Computed values

HSE06 gives HfTiNi$_2$Si$_2$ (hafnium titanium nickel silicide) (R3m) (-1.5% biaxial strain in the (0001) plane) an a of 3.916 Å, a length of lattice vector c of 19.73 Å, a ρ of 7.600 g/cm3, a mean nearest-neighbour (NN) spacing of 2.383 Å, a smallest first-neighbour distance of titanium of 2.369 Å and a largest Ti–ligand distance in the first coordination shell of 2.398 Å.
r2SCAN gives orthorhombic PdGe (-2.4% biaxial strain in the (001) plane) an a of 5.614 Å, a b of 3.497 Å, a length of lattice vector c of 6.438 Å, a ρ of 9.409 g/cm3, a mean nearest-neighbour (NN) spacing of 2.479 Å and a smallest first-neighbour distance of palladium of 2.479 Å. When PdGe (Pnma) is measured, a = 5.782, b = 3.481, c = 6.259 Å (diffraction, on the paper's own axes).
r2SCAN predicts that YNiAl$_4$Ge$_2$ (yttrium nickel aluminum germanide) (R$\bar{3}$m) has an a of 4.070 Å, a length of lattice vector c of 30.85 Å, a ρ of 4.511 g/cm3 and a mean nearest-neighbour (NN) spacing of 2.510 Å. In experiments on it, a = 4.083, c = 30.845 Å (polycrystal, Guinier powder X-ray diffraction).
r2SCAN gives Co$_4$PdNi intermetallic (P$\bar{6}$m2) an a of 2.551 Å, a length of lattice vector c of 12.26 Å, a ρ of 9.628 g/cm3 and a mean nearest-neighbour (NN) spacing of 2.451 Å.
r2SCAN gives A15 Ta$_3$Sn (at 6 GPa) an a of 5.247 Å, a ρ of 15.21 g/cm3, a mean nearest-neighbour (NN) spacing of 2.701 Å, a smallest first-neighbour distance of tantalum of 2.623 Å, a largest Ta–ligand distance in the first coordination shell of 3.213 Å and a relative volume change of -2.912 %. When Ta3Sn (Pm-3n) at ambient pressure is measured, a = 5.278 Å (X-ray diffraction).
HSE06 gives RbScGaF$_7$ (rubidium scandium gallium fluoride) (Amm2) an a of 3.985 Å, a b of 6.372 Å, a length of lattice vector c of 10.76 Å, a ρ of 4.051 g/cm3, a mean nearest-neighbour (NN) spacing of 2.079 Å and a smallest first-neighbour distance of rubidium of 2.819 Å.
r2SCAN gives Ca$_5$Ga$_4$Sn intermetallic (P4/mmm) an a of 3.664 Å, a length of lattice vector c of 18.67 Å, a ρ of 3.962 g/cm3 and a mean nearest-neighbour (NN) spacing of 3.160 Å.
r2SCAN predicts that CuGeF$_6$ (R$\bar{3}$) has an a of 4.922 Å, a length of lattice vector c of 13.29 Å, a ρ of 4.471 g/cm3 and a mean nearest-neighbour (NN) spacing of 1.834 Å.
r2SCAN gives HfTiGe$_2$O$_8$ (I$\bar{4}$) (-1.6% biaxial strain in the (001) plane) an a of 4.702 Å, a length of lattice vector c of 10.54 Å, a ρ of 7.120 g/cm3, a mean nearest-neighbour (NN) spacing of 1.808 Å, a smallest first-neighbour distance of hafnium of 2.060 Å and a largest Hf–ligand distance in the first coordination shell of 2.271 Å.
HSE06+D3 predicts that As2Se3 (C2/m) (at 4.5 GPa) has an a of 12.86 Å, a b of 3.657 Å, a length of lattice vector c of 9.047 Å, a ρ of 6.067 g/cm3, a mean nearest-neighbour (NN) spacing of 2.472 Å and a smallest first-neighbour distance of selenium of 2.414 Å. In experiments on As2Se3 (C2/m), a = 13.37, b = 3.73, c = 9.31 Å (powder, diffraction, on the paper's own axes). In experiments on As2Se3 (amorphous) at ambient pressure, the density is 4.62 g/cm³ (290 K).
PBEsol gives Ni$_4$CuIn intermetallic (F$\bar{4}$3m) an a of 6.638 Å, a ρ of 9.383 g/cm3 and a mean nearest-neighbour (NN) spacing of 2.476 Å.
HSE06 gives Sr$_2$Zr$_3$O$_8$ (strontium zirconium oxide) (C2/m) (at 8 GPa) an a of 11.48 Å, a b of 6.465 Å, a length of lattice vector c of 5.405 Å, a ρ of 5.122 g/cm3, a mean nearest-neighbour (NN) spacing of 2.104 Å and a smallest first-neighbour distance of zirconium of 2.024 Å.
PBEsol predicts that SrPd$_2$Si$_2$ (strontium palladium silicide) (P4/nmm) has an a of 4.254 Å, a length of lattice vector c of 9.985 Å, a ρ of 6.555 g/cm3 and a mean nearest-neighbour (NN) spacing of 2.618 Å.
HSE06+D3 predicts that dimorphite (As$_4$S$_3$) (Pnma) (at 1 GPa) has an a of 9.061 Å, a b of 7.768 Å, a length of lattice vector c of 10.18 Å, a ρ of 3.669 g/cm3, a mean nearest-neighbour (NN) spacing of 2.213 Å and a smallest first-neighbour distance of sulfur of 2.209 Å. Experiment gives As4S3 (Pnma) a = 9.12, b = 7.99, c = 10.1 Å (diffraction, on the paper's own axes). Experiment gives As4S3 (dimorphite, Pnma) at ambient pressure a density of 3.58 g/cm³ (measured density).
r2SCAN gives FeCoNi2 (I4/mmm) an a of 3.481 Å, a length of lattice vector c of 7.168 Å, a ρ of 8.875 g/cm3, a mean nearest-neighbour (NN) spacing of 2.462 Å, a smallest first-neighbour distance of nickel of 2.462 Å and a largest Ni–ligand distance in the first coordination shell of 2.498 Å.
HSE06+D3 gives C$_6$FI$_2$N$_3$O$_6$ (C2) (-2% uniaxial strain along [001]) an a of 11.25 Å, a b of 8.781 Å, a length of lattice vector c of 6.246 Å, a ρ of 2.614 g/cm3, a mean nearest-neighbour (NN) spacing of 1.372 Å and a smallest first-neighbour distance of fluorine of 1.316 Å.
r2SCAN+rVV10 predicts that Ge2Ga2Te5 (P-3m1) (+1% biaxial strain in the (0001) plane) has an a of 4.125 Å, a length of lattice vector c of 16.58 Å, a ρ of 6.272 g/cm3, a mean nearest-neighbour (NN) spacing of 2.826 Å, a smallest first-neighbour distance of germanium of 2.892 Å and a largest Ge–ligand distance in the first coordination shell of 2.955 Å.
r2SCAN gives Ga3AlNP3 (Amm2) an a of 3.655 Å, a b of 7.400 Å, a length of lattice vector c of 10.43 Å, a ρ of 4.041 g/cm3 and a mean nearest-neighbour (NN) spacing of 2.171 Å.
r2SCAN predicts that Fe9O10 (P-1) (remark: not the ground state) has an a of 5.126 Å, a b of 6.014 Å, a length of lattice vector c of 6.769 Å, a ρ of 5.787 g/cm3 and a mean nearest-neighbour (NN) spacing of 2.036 Å.
PBE predicts that Mg3Ni20B6 (Fm-3m) has an a of 10.55 Å. Experimentally, it has a = 10.569 Å (diffraction).
r2SCAN gives FeCo$_3$Zn$_4$ intermetallic (P4/mmm) (-3% biaxial strain in the (001) plane) an a of 2.537 Å, a mean nearest-neighbour (NN) spacing of 2.537 Å and a smallest first-neighbour distance of zinc of 2.537 Å.
HSE06 predicts that SnHgZn2S4 (I-42m) (-1% biaxial strain in the (001) plane) has an a of 5.647 Å, a length of lattice vector c of 12.17 Å, a ρ of 4.951 g/cm3, a mean nearest-neighbour (NN) spacing of 2.447 Å, a smallest first-neighbour distance of zinc of 2.374 Å and a largest Zn–ligand distance in the first coordination shell of 2.374 Å.
r2SCAN gives La$_2$Sn$_2$O$_7$ (lanthanum tin oxide) (Fd$\bar{3}$m) an a of 10.73 Å, a ρ of 6.748 g/cm3, a mean nearest-neighbour (NN) spacing of 2.147 Å, a smallest first-neighbour distance of tin of 2.081 Å and a largest Sn–ligand distance in the first coordination shell of 2.081 Å. In experiments on La2Sn2O7 (Fd-3m), a = 10.711 Å (single crystal, single-crystal X-ray diffraction).
HSE06 gives Al$_5$PAs$_3$Sb (Imm2) (Imm2 order with 40% unlike pairs) an a of 4.058 Å, a b of 4.058 Å, a length of lattice vector c of 28.66 Å, a ρ of 3.606 g/cm3 and a mean nearest-neighbour (NN) spacing of 2.466 Å.
r2SCAN gives WPO$_4$F (C2/c) (-1% biaxial strain in the (001) plane) an a of 6.973 Å, a b of 7.818 Å, a length of lattice vector c of 7.489 Å, a ρ of 5.409 g/cm3, a mean nearest-neighbour (NN) spacing of 1.664 Å and a smallest first-neighbour distance of tungsten of 1.989 Å.
PBEsol gives Co$_3$N (cobalt nitride) (P6$_3$22) (-1% biaxial strain in the (11-20) plane) an a of 4.443 Å, a length of lattice vector c of 4.231 Å, a ρ of 8.673 g/cm3, a mean nearest-neighbour (NN) spacing of 1.838 Å, a smallest first-neighbour distance of cobalt of 1.838 Å and a largest Co–ligand distance in the first coordination shell of 1.849 Å. In experiments on unstrained Co3N (hexagonal close-packed), the density is 7.92 g/cm³.
r2SCAN gives KAuH$_3$ (potassium gold hydride) (I4/mmm) an a of 5.828 Å, a length of lattice vector c of 8.450 Å, a ρ of 5.534 g/cm3 and a mean nearest-neighbour (NN) spacing of 1.916 Å.
HSE06+D3 predicts that Te$_2$Se (R3m) (-2.4% biaxial strain in the (0001) plane) has an a of 3.939 Å, a length of lattice vector c of 19.91 Å, a ρ of 6.221 g/cm3, a mean nearest-neighbour (NN) spacing of 2.850 Å, a smallest first-neighbour distance of tellurium of 2.795 Å and a largest Te–ligand distance in the first coordination shell of 2.959 Å.
r2SCAN+D3(BJ) gives TiTe2 (P63/mmc) an a of 3.749 Å, a length of lattice vector c of 13.72 Å, a ρ of 6.029 g/cm3 and a mean nearest-neighbour (NN) spacing of 2.786 Å. As measured, TiTe2 (CdI2 type, P-3m1) has a density of 6.26 g/cm³ (X-ray diffraction).
r2SCAN predicts that Sc2BiSbO6 (R3) has an a of 5.835 Å, a length of lattice vector c of 14.77 Å, a ρ of 5.910 g/cm3 and a mean nearest-neighbour (NN) spacing of 2.043 Å.
PBEsol predicts that Fe$_4$Co$_2$PdNi intermetallic (P4mm) has an a of 2.671 Å, a length of lattice vector c of 12.92 Å, a ρ of 9.126 g/cm3, a mean nearest-neighbour (NN) spacing of 2.454 Å, a smallest first-neighbour distance of iron of 2.385 Å and a largest Fe–ligand distance in the first coordination shell of 3.012 Å.
HSE06+D3 predicts that CO (Pnma) (at 2 GPa) has an a of 7.271 Å, a b of 5.214 Å, a length of lattice vector c of 3.538 Å, a ρ of 1.387 g/cm3, a mean nearest-neighbour (NN) spacing of 1.131 Å and a smallest first-neighbour distance of oxygen of 1.131 Å. When CO (solid) at ambient pressure is measured, the density is 929 kg/m³, or 0.929 g/cm³ (65 K).